DFT results

formula & space group & case & method & remark & result & experiment \\
\hline
TaV2MoO6 & #146 & - & vdW-DF-cx & doubtful: it relaxed to a cell whose proportions differ from the given one's by over 8% & cell volume per atom 10.5 Å3/atom & - \\
BaCu2TiTe3Se & #1 & - & PET-OMat-S (machine-learned potential) & - & cell volume per atom 30.8 Å3/atom & - \\
WC-type molybdenum monophosphide & - & +2.4% strain along [1-100], no Poisson relaxation & OFR2 & - & calculated Eg 0.00 eV & unstrained MoP (P-6m2): band gap = 0 eV (a metal, no gap) \\
Ca2ThS4 & Cmmm & -3% uniaxial strain along [001] & r²SCAN+D3(BJ)-ATM & without LO-TO splitting & top zone-centre optical mode 292 cm^-1 & - \\
BaZnSiGe2 & #107 & - & PBEsol & - & cell volume per atom 21.1 Å3/atom & - \\
GaSnSe3 & P-31m & +1.5% biaxial strain in the (0001) plane & r²SCAN+D3(BJ) & - & cell volume per atom 26.4 Å3/atom & - \\
BaYCu2Ge2 & #164 & - & OFR2 & - & electronic density of states near the Fermi level (within about 0.2 eV) 0.473 states/eV per atom & - \\
La2PdAl6 & P-3m1 & - & r²SCAN & - & enthalpy of formation -0.55 eV/atom & - \\
BaSrS2O8 & #148 & P = 5 GPa & PBEsol0+SOC & - & calculated Eg 9.10 eV & - \\
half-Heusler HfIrBi & F-43m & - & r²SCAN & - & Hill shear modulus 61.61 GPa; E_VRH 162.9 GPa; second-order elastic constant C11 236.8 GPa; second-order elastic constant C12 110.3 GPa; second-order elastic constant C44 60.53 GPa; ν (Hill average) 0.322 & - \\
Ga2Al2S2TeSe3 & #1 & - & PBEsol & - & orientationally averaged electronic relative permittivity εr,∞ 7.073; mean long-wavelength refractive index 2.660 & - \\
Na2LaBiS4 & #10 & - & LDA & doubtful: it includes the strain energy of another functional's geometry & enthalpy of formation -1.38 eV/atom & - \\
Mo3S3Se2Te & #156 & +1.6% uniaxial strain parallel to [1-100] & PET-OMAD-S+D3(BJ) (machine-learned potential) & without LO-TO splitting & top zone-centre optical mode 438 cm^-1 & - \\
In2AlN2Sb & #156 & - & LDA & - & cell volume per atom 17.9 Å3/atom & - \\
Y2Ni2Ga & #71 & biaxial ε∥ = -0.75%, (001) plane & HSE06 & - & lowest zone-center optical phonon frequency (negative if imaginary) 124.5 cm^-1 & - \\
K2CdTiO4 & #82 & - & vdW-DF3-opt2 & - & calculated minimum direct band gap 3.304 eV & - \\
RbBaP & #194 & - & MACE-MPA-0 (machine-learned potential) & - & lowest zone-center optical phonon frequency (negative if imaginary) 33.55 cm^-1 & - \\
BaZnO2 & Cmcm & +2% biaxial strain in the (010) plane, other dimensions held & r²SCAN & - & average nearest-neighbor distance 2.195 Å; minimum distance from Zn to its nearest neighbors 1.982 Å; largest Zn–ligand distance in the first coordination shell 2.033 Å & - \\
Ta2Pd & Fmmm & - & PBEsol+DMFT & - & maximum long-time d-shell magnetic moment in the paramagnetic phase 0.018 μB; maximum equal-time d-shell moment 0.796 μB; quasiparticle mass renormalisation 1.005 & - \\
V2SiO5 & #141 & -4.5% uniaxial strain parallel to [001] & PBEsol & - & electronic density of states near the Fermi level (within about 0.4 eV) 0.587 states/eV per atom; degree of spin polarisation around EF 78.70 %; largest atomic spin magnetic moment 1.442 μB; E_strained − E_unstrained 12.06 meV atom⁻¹; tension-positive uniaxial stress -7.686 GPa & - \\
BaHfN2 & #122 & - & PBEsol & - & calculated minimum direct band gap 2.163 eV & BaHfN2 (P4/nmm): smallest direct gap = 2.18 eV (298 K, diffuse reflectance) \\
anatase-type zirconium oxide & - & - & PBEsol & - & ΔE relative to P21/c 52.02 meV atom⁻¹ & - \\
La2GaTe & #166 & - & vdW-DF3-opt1 & - & cell volume per atom 31.6 Å3/atom & - \\
Pb2SeS & #12 & - & GAM & - & calculated Eg 0.83 eV & PbS0.5Se0.5 (alloy, Fm-3m): band gap = 0.33 eV (300 K) \\